First-principles data

When TiMoNi2Al4 (Pmm2) is calculated with PET-OMat-S (machine-learned potential), the formation energy per atom is -0.35 eV atom⁻¹.

We ran PBEsol on Ni3RuSrO8 (R-3m) (remark: doubtful) and found that its V/N is 12.9 A^3/atom.

We ran LDA on GaNiPtPd (P4/nmm) and found that its mean density of states in a window of roughly ±0.2 eV centred on E_F is 0.853 states/eV per atom.

When Al3Ga4NAs6 (R3m) is calculated with SevenNet-l3i5+D3(BJ) (machine-learned potential), the frequency of the lowest Γ-point optical mode (negative values denote imaginary frequencies) is -133.8 cm⁻¹.

We ran PET-OMat-S (machine-learned potential) on PtCuPTe2 (Cmc21) (+1% biaxial strain in the (100) plane) and found that its V/N is 22.2 A^3/atom.

When HfO3 (Cmcm) (+1% biaxial strain in the (010) plane) is calculated with MS0 (remark: doubtful), the direction-averaged hole mass m_h (harmonic mean) is 3.440 m_e.

We ran PET-MAD-S 1.6 (machine-learned potential) on Y2IrPd3 (R-3m) (at 4 GPa) and found that its V/N is 17.9 A^3/atom.

When MoMgF6 (P-31c) (+0.8% biaxial strain in the (0001) plane) is calculated with HSE06, the maximum site-projected spin moment is 1.295 μB, the E_strained − E_unstrained is 0.279 meV atom⁻¹ and the mean in-plane stress (negative in compression) is 0.415 GPa.

We ran r²SCAN on AlIn3P3As (Pmm2) and found that its B_0 is 71 GPa.

We ran PBEsol on Pb2CrWO6 (Fm-3m) (-0.8% uniaxial strain along [110]) and found that its V/N is 12.0 A^3/atom.

We ran r²SCAN on Al7Ta6 (R-3m) (-3% uniaxial strain along [11-20]) and found that its lattice parameter c is 27.83 Å, its theoretical density is 10.30 g/cm³, its mean nearest-neighbour distance is 2.615 Å, its shortest bond length from Al to its first coordination sphere is 2.457 Å, its maximum distance from Al to its first-shell neighbors is 3.061 Å and its average transverse strain is 0.728 %.

We ran rSCAN on B5AlN4P2 (R3) (+1% biaxial strain in the (0001) plane) and found that its V/N is 9.0 A^3/atom.

When Rh2SrBa3O9 (P-3m1) is calculated with r²SCAN, the V/N is 15.6 A^3/atom.

When C12H10CuN12 (P-1) (+1.5% biaxial strain in the (001) plane) is calculated with r2SCAN+D3(BJ), the V/N is 10.6 A^3/atom. Measurements on unstrained C12H10CuN12 (P-1) find a volume of 10.92 Å³/atom (293 K, diffraction).

We ran PET-OMat-S (machine-learned potential) on VAg3Sc3Te8 (R-3m) and found that its formation energy per atom is -0.61 eV atom⁻¹.

We ran r²SCAN on Cu2SrGeO4 (P3221) and found that its formation energy per atom is -1.69 eV atom⁻¹.

We ran HSE06+D3(BJ) on C22H12N2O2S (P-1) and found that its computed minimum direct energy gap is 1.570 eV.

We ran vdW-DF-cx on CoNb (Pnma) and found that its computed bandgap is 0.00 eV.

We ran PBEsol on Hg2Zn2SSe3 (R3m) and found that its V/N is 24.6 A^3/atom.

We ran r²SCAN on Nb3Ti3Ge4 (Amm2) (+1% biaxial strain in the (001) plane) and found that its mean density of states in a window of roughly ±0.2 eV centred on E_F is 0.362 states/eV per atom, its E_strained − E_unstrained is 2.643 meV atom⁻¹ and its mean in-plane stress (negative in compression) is 2.798 GPa.

When MoBa3O6 (C2/m) is calculated with SCAN+rVV10 (remark: doubtful: it includes the strain energy of another functional's geometry), the formation energy per atom is -2.90 eV atom⁻¹.

We ran r²SCAN on Ti8Ge (I4/mmm) (+1% uniaxial strain along [110]) and found that its computed bandgap is 0.00 eV.

We ran PBEsol on HfTi2CrN4 (Cmmm) (-1% uniaxial strain along [010]) and found that its length of lattice vector a is 5.927 Å, its b lattice parameter is 8.394 Å, its lattice parameter c is 3.054 Å, its theoretical density is 8.355 g/cm³, its mean nearest-neighbour distance is 2.083 Å and its shortest bond length from Ti to its first coordination sphere is 2.100 Å.

When In5P2As3 (I-4m2) (+1.6% biaxial strain in the (110) plane, other dimensions held) is calculated with revPBE0 (remark: doubtful: the k-mesh, or the interpolation on it, may be too coarse), the computed bandgap is 1.05 eV. As measured, In5P2As3 (alloy, F-43m) has a band gap of 0.79 eV (film, 77 K, photoluminescence).

We ran SOGGA on MgHg2PbTe4 (R3m) (remark: doubtful: the gap is so narrow that the bands may be inverted) and found that its CBM effective mass is 0.07 m_e.

We ran HSE06 on AlLuLa2O6 (I4/m) and found that its V/N is 12.6 A^3/atom.

When ZnFeHf4 (P4/mmm) is calculated with r2SCAN-L (remark: doubtful: it includes the strain energy of another functional's geometry), the formation energy per atom is -0.14 eV atom⁻¹.

When TiPtNi2Ge2 (P4mm) is calculated with HISS, the mean density of states in a window of roughly ±0.2 eV centred on E_F is 0.610 states/eV per atom.

When NiSr2O2Br2 (I4/mmm) (no spin) is calculated with LDA (remark: doubtful: it includes the strain energy of another functional's geometry), the relative energy E_rel (FM-initialized state taken as zero) is 27.56 meV per Ni atom.

We ran WC on a sheet of Sn5CdO6 (-1.6% biaxial strain in its plane) (remark: doubtful) and found that its E_vac − E_CBM is 3.29 eV.

We ran SevenNet-l3i5 (machine-learned potential) on Ni2LuMgP2 (P-3m1) (on the lattice of MgLaNi2P2) and found that its elastic tensor component C44 is 37.50 GPa, its Poisson's ratio from the Hill-averaged bulk and shear moduli is 0.285, its speed of sound (longitudinal, polycrystalline) is 4.297 km s⁻¹, its isotropic aggregate V_S is 2.355 km s⁻¹ and its Debye characteristic temperature from elastic data is 309.8 K.

When V2O5 (Pbam) is calculated with PET-OMAD-S (machine-learned potential), the V/N is 14.0 A^3/atom. Measurements on V2O5 (Pmmn) find a volume of 12.80 Å³/atom (292 K, diffraction).